DFT-r2SCAN predicts that ordered Hf$_{0.5}$Zr$_{0.5}$ [P$\bar{6}$m2, No. 187] (+3% (0001) biaxial strain) has a lattice constant a of 3.315 angstrom, a lattice constant c of 5.000 angstrom, a ρ of 9.410 g cm⁻³, a mean NN distance of 3.149 angstrom, a shortest Zr–X distance (X in the first shell) of 3.149 angstrom and a maximum distance from Zr to its first-shell neighbors of 3.315 angstrom.
LAK predicts that Ni$_{3}$Pt$_{5}$Si$_{4}$ [C2, No. 5] (remark: doubtful: it includes the strain energy of another functional's geometry) has an E$_{form}$ of -0.59 eV atom⁻¹.
DFT-PBEsol gives HfTiPt$_{9}$In [I4/mmm, No. 139] (P = 8 GPa) a theoretical VBM–CBM gap of 0.00 eV.
EAM (force field) predicts that fluorite-type platinum dialuminide (+1% uniaxial deformation along [111]) has an average volume per atom of 16.9 Å³/atom. As measured, unstrained PtAl2 (Fm-3m) has a volume of 17.20 Å³/atom (diffraction).
DFT-r2SCAN predicts that CuInSi2O6 [R3] (+1% biaxial strain in the (0001) plane, other dimensions held) (remark: doubtful) has a hole effective mass (harmonic mean over directions) of 4.230 m_0.
r2SCAN+D3(BJ) predicts that HfS$_{2}$Br$_{2}$ [C2/m, No. 12] has an average volume per atom of 25.8 Å³/atom.
DFT-PBEsol predicts that W$_{2}$MoCo$_{3}$ [Pmm2, No. 25] has an E$_{form}$ of 0.12 eV atom⁻¹.
DFT-r2SCAN predicts that Mg3Cd3SSe5 [P3m1] has an average volume per atom of 26.9 Å³/atom.
DFT-r2SCAN predicts that ordered Mg$_{0.25}$Cd$_{0.25}$Hg$_{0.5}$Se [P$\bar{1}$, No. 2] (-1.2% (010) biaxial strain) has a m$_{e}$* of 0.32 m_0.
DD-r2SCANH predicts that C$_{18}$H$_{8}$N$_{4}$O$_{2}$ [C2/m, No. 12] (P = 0.5 GPa) has a theoretical E$_{g}$^dir of 3.845 eV.
DFT-PBEsol predicts that CdGa$_{3}$ [Cmmm, No. 65] (uniaxial ε_[010] = +2%, ε$_{⊥}$ = 0) (remark: doubtful: it relaxed to a cell whose proportions differ from the given one's by over 8%) has a DOS within ~0.2 eV of E$_{F}$ of 0.352 states/eV per atom, a Fermi-surface average of v$_{F}$ of 11.94 10⁵ m/s, a ΔE vs. the undeformed cell of 1.645 meV atom⁻¹ and a uniaxial stress (tension positive) of 1.850 GPa.
MGGAC gives CuTaF6 [P42/mcm] (remark: doubtful) a hole effective mass (harmonic mean over directions) of 5.115 m_0.
DFT-r2SCAN gives Ru$_{2}$O$_{3}$ (ruthenium(III) oxide) [Cmcm, No. 63] (lattice parameters set to Fe$_{2}$O$_{3}$ values) a theoretical VBM–CBM gap of 0.00 eV.
DFT-r2SCAN gives ordered Hg$_{0.75}$Zn$_{0.25}$S$_{0.5}$Se$_{0.5}$ [Cmm2, No. 35] (-1% uniaxial deformation along [100]) a ΔE vs. the undeformed cell of 0.419 meV atom⁻¹ and a uniaxial stress (tension positive) of -0.476 GPa.
SevenNet-l3i5 (machine-learned potential) gives Al$_{2}$Cr$_{2}$C$_{3}$ [C2/m, No. 12] a bulk modulus B$_{0}$ of 143 GPa.
DFT-PBEsol predicts that B$_{4}$N$_{2}$PAs [P3m1, No. 156] has a DOS within ~0.2 eV of E$_{F}$ of 0.090 states/eV per atom.
DFT-PBEsol predicts that NpFe2Ge2 [I4/mmm] (remark: doubtful) has an average volume per atom of 15.3 Å³/atom.
DFT-r2SCAN gives Pd$_{3}$Co [P6$_{3}$/mmc, No. 194] a ρ of 11.04 g cm⁻³, a mean NN distance of 2.681 angstrom, a lattice constant a of 5.426 angstrom, a lattice constant c of 4.461 angstrom and an avg. NN distance at the Pd site (12 neighbors) of 2.722 angstrom.
DFT (LDA) predicts that MoMnIrGe [F$\bar{4}$3m, No. 216] has a bulk modulus B$_{0}$ of 265 GPa.
rSCAN predicts that MnCo [P4/mmm, No. 123] (remark: not the ground state) has a magnetic moment of 2.54 μB/atom.
MEAM (force field) predicts that CrCo7 [P4/mmm] has a bulk modulus B$_{0}$ of 198 GPa.
DFT-PBEsol gives LaZnAl [P6$_{3}$mc, No. 186] an E$_{form}$ of -0.40 eV atom⁻¹.
HSE06+D3 gives C$_{2}$H$_{6}$Zn [P2$_{1}$/c, No. 14] (P = 2 GPa) a theoretical VBM–CBM gap of 5.36 eV.
DFT-r2SCAN predicts that Pd$_{7}$PbP$_{2}$ [I4/mmm, No. 139] (+2.4% (001) biaxial strain) has an average volume per atom of 16.4 Å³/atom.